Calculated properties

Au2CdSiS2Se2 (Fmm2)
functional: HSE
calculated E_gap: 0.88 eV

ordered In0.75Al0.25P (Cmmm, No. 65)
functional: r²SCAN
calculated E_gap: 0.00 eV
lab value: In0.75Al0.25P (alloy, P63mc): band gap = 2.05 eV (nanostructure, 300 K, cathodoluminescence)

TaCo (Pmma, No. 51)
functional: HSEsol+SOC
calculated E_gap: 0.00 eV

MnGa2Al6 (P-62m), +2% uniaxial strain along [0001], other dimensions held
functional: GGA-PBEsol
calculated E_gap: 0.00 eV

tetragonal TiIr, -0.8% [110] uniaxial strain
functional: HSE
calculated E_gap: 0.00 eV
lab value: unstrained TiIr (phase not stated): band gap = 0 eV (a metal, no gap)

BeMg3SeTe3 (Amm2, No. 38)
functional: HSE
calculated E_gap: 2.93 eV

Cd2InSn (P21/m, No. 11), using the Ag2InSn cell parameters
functional: r²SCAN
calculated E_gap: 0.00 eV

HfPtGe (Pnma), on the lattice of WPtGe
functional: HSE12s+SOC
calculated E_gap: 0.00 eV

Zr2PdAuGa2 (P3m1, No. 156), P3m1 site ordering, fraction of unlike pairs = 25%
functional: r²SCAN
calculated E_gap: 0.00 eV

NbPtSTe3 (P3m1, No. 156)
functional: rVV10
calculated E_gap: 0.00 eV

Fe5RhPt2 (I4/mmm, No. 139), (001) biaxial strain, ε = +2%
functional: GGA-PBEsol
calculated E_gap: 0.00 eV

K3TeO3F3 (R3), +3% biaxial strain in the (0001) plane
functional: WC
calculated E_gap: 2.87 eV

Sc3CoGa3Ge2 (P-62m, No. 189), +1.5% [1-100] uniaxial strain
functional: HSE
calculated E_gap: 0.00 eV

BaZrIrAl (F-43m)
functional: HSEsol
calculated E_gap: 0.25 eV

Pb3SnSeTe2S (Pmm2, No. 25), Pmm2 site ordering, fraction of unlike pairs = 46%
functional: r²SCAN50
remark: doubtful: the cell's symmetry or starting geometry may have kept it from a lower structure
calculated E_gap: 2.19 eV

SrNiPdSi (P-3m1, No. 164)
functional: r²SCAN
calculated E_gap: 0.00 eV